Computed values

Cs2TlRuF6 in Fm-3m; HSE06; theoretical energy gap 2.7 eV
CuScS2 in P3m1; DD-r2SCANH with spin-orbit coupling; theoretical energy gap 1.8 eV; vs measured: band gap 2.05 eV (powder, diffuse reflection spectroscopy)
NdGaTe2 in R-3m; HSE06 (remark: 4f levels left out); theoretical energy gap 0.2 eV
K2SiAs2 in Ibam; DD-RSH-CAM with spin-orbit coupling; theoretical energy gap 2.1 eV
Nb5Sn in Cmmm; r2SCAN; theoretical energy gap 0.0 eV
La3P2Te in C2/m; r2SCAN; theoretical energy gap 0.0 eV
Al7BN8 in Cm; DD-r2SCANH; theoretical energy gap 6.0 eV
ZrSnSe4 in Imm2; HSE06; theoretical energy gap 0.5 eV
KSmS2 in R-3m; HSE06 (remark: 4f levels left out); theoretical energy gap 3.1 eV
cubic PbTiO3 in Pm-3m; r2SCAN; theoretical energy gap 1.9 eV
CuMgAuSiTe4 in I-4; HSE06+D3; theoretical energy gap 1.4 eV
BiScO4 in P21212; HSE06; theoretical energy gap 2.3 eV